[PET-OMAD-S (machine-learned potential)] BeZn2Se3 [I-4m2]: atomic volume = 20.5 Å^3/atom
[r2SCAN] yttrium hypocarbide [R-3m], uniaxially strained by +1.5% along [0001]: ρ × λ parallel to the c axis = 53.83 10⁻¹⁶ Ω m², E(ε) − E(0) = 1.821 meV per atom, uniaxial stress (+ tensile, − compressive) = 1.579 GPa
[PET-MAD-S 1.6 (machine-learned potential)] CuIr3 [Pm-3m]: atomic volume = 13.8 Å^3/atom
[LDA] antifluorite dilithium sulfide [Fm-3m]: hole conductivity effective mass (directional harmonic mean) = 0.699 m₀
[PBE0] MgHgS2 [P-4m2], -3% uniaxial strain along [001]: theoretical smallest direct gap = 2.877 eV
[r2SCAN] B1 common salt: length of lattice vector a = 5.593 angstrom, density ρ = 2.219 g cm⁻³, ⟨dNN⟩ = 2.797 angstrom; vs measured: a = 5.64 Å (298 K), density 2.17 g/cm³ (rock salt)
[r2SCAN] NbWCN [P3m1] (remark: doubtful): intrinsic resistivity at 300 K = 25.4 uOhm cm
[PBEsol] NaCl-type cadmium monosulfide: density ρ = 6.076 g cm⁻³, ⟨dNN⟩ = 2.703 angstrom, length of lattice vector a = 5.405 angstrom, shortest distance between cadmium and a neighbouring atom = 2.703 angstrom; vs measured: a = 5.464 Å (powder); CdS (wurtzite, P63mc): density 4.84 g/cm³
[PBEsol] CuInSe2 [R-3m]: atomic volume = 26.1 Å^3/atom; vs measured: CuInSe2 (I-42d): volume 24.30 Å³/atom (293 K, diffraction)
[PBEsol] NaCl-type indium(II) telluride: density of states within about 0.2 eV of the Fermi energy = 0.469 states/eV per atom, Fermi velocity averaged over the Fermi surface = 9.923 10⁵ m/s
[PBEsol] Pt2GeSi [P4/mmm] (remark: without LO-TO splitting): highest Γ-point phonon frequency = 321 cm-1
[PBEsol] rock-salt sodium bromide [Fm-3m], uniaxially strained by -2% along [001]: wavenumber of the lowest-lying optical phonon at the Brillouin zone centre (negative if imaginary) = 132.8 cm-1, lattice thermal conductivity at 300 K, averaged over x, y and z = 3.128 W m-1 K-1, κL perpendicular to c at 300 K = 2.782 W m-1 K-1, c-axis phonon thermal conductivity κph at T = 300 K = 3.819 W m-1 K-1, average κL at 300 K (isotopically pure) = 3.147 W m-1 K-1; vs measured: unstrained NaBr (Fm-3m): thermal conductivity 2.5 W/(m K) (298 K), thermal conductivity 2.8 W/(m K) (300 K), thermal conductivity 2.5 W/(m K) (polycrystal, 273 K, pressed at 8000 atm)
[HSE06@PBE] caesium magnesium bromide [P63/mmc]: theoretical electronic band gap = 5.41 eV
[GW (G0W0@PBEsol)] beryllium telluride [F-43m], uniaxially strained by +1% along [111]: theoretical electronic band gap = 2.67 eV; vs measured: unstrained BeTe (F-43m): band gap 2.8 eV
[PBEsol] GaBAs2 [R3m]: length of lattice vector a = 3.690 angstrom, cell length c = 18.48 angstrom, density ρ = 5.266 g cm⁻³, ⟨dNN⟩ = 2.177 angstrom, minimum first-shell distance around B = 2.064 angstrom, distance from B to its farthest first-shell neighbor = 2.223 angstrom
[r2SCAN] Hf2Au [I4/mmm], (001) biaxial strain, ε = +1.6%: resistivity–mean free path product in the basal plane = 19.82 10⁻¹⁶ Ω m², ρ × λ parallel to the c axis = 33.28 10⁻¹⁶ Ω m², E(ε) − E(0) = 5.071 meV per atom, mean in-plane normal stress in the tension-positive convention = 2.407 GPa
[vdW-DF2] cubic PMW: theoretical electronic band gap = 2.32 eV
[PBE] HgZn2S2Te [P3m1]: theoretical electronic band gap = 0.00 eV
[PBEsol] RbO3Br [R3m], (0001) biaxial strain, ε = -0.5% (remark: without LO-TO splitting): highest Γ-point phonon frequency = 772 cm-1
[r2SCAN] beryllium molybdate [F-43m]: θD from elastic constants = 431.3 K
[PBEsol] Ta2MoCN2 [Amm2]: wavenumber of the lowest-lying optical phonon at the Brillouin zone centre (negative if imaginary) = 181.6 cm-1, electron-phonon coupling strength λ = 0.195, conduction-electron mean free path at 300 K = 16.74 nm
[PBEsol] beryllium [P63/mmc], uniaxially strained by -2.4% along [0001]: mean lateral strain ε_lat = 0.146 %
[PBEsol] YRu2Si2 [I4/mmm] (remark: without LO-TO splitting): highest Γ-point phonon frequency = 403 cm-1
[r2SCAN] α-GeTe [R3m], at 4 GPa: atomic volume = 25.3 Å^3/atom; vs measured: GeTe (Fm-3m) at ambient pressure: volume 27.27 Å³/atom (diffraction)